Simulation summary

Compound, Symmetry, Method, Mean atomic volume [Å³ per atom], observed
hexagonal Nb2Cu3Ni intermetallic, "P63/mmc, #194", PBEsol, 13.1, -
cubic SrPtSn intermetallic, "P213, #198", PET-OMat-S (machine-learned potential), 29.2, SrPtSn (Pnma): volume = 23.97 Å³/atom (diffraction)